Simulation summary

Compound & Space group & Case & experiment & Theory & V/N [Å^3/atom] \\
\hline
NaLu5C2O4 & No. 12 & - & - & r2SCAN meta-GGA & 13.6 \\
γ-Mg2SiO4 & - & - & volume 9.36 Å³/atom (diffraction) & GGA-PBE & 9.7 \\
Be3As2 & No. 137 & - & - & r2SCAN meta-GGA & 14.8 \\
tetragonal BaTiO3 & P4mm & - & volume 12.81 Å³/atom (298 K, diffraction) & r²SCAN+rVV10 & 12.8 \\
SrPd2Hg & No. 194 & no spin & - & r2SCAN meta-GGA & 23.2 \\
Y2ScB4N & No. 160 & - & - & r2SCAN meta-GGA & 11.9 \\
CaICl & No. 14 & - & - & r²SCAN+rVV10 & 35.4 \\
Y13Co6 & Im-3 & - & - & r2SCAN meta-GGA & 25.5 \\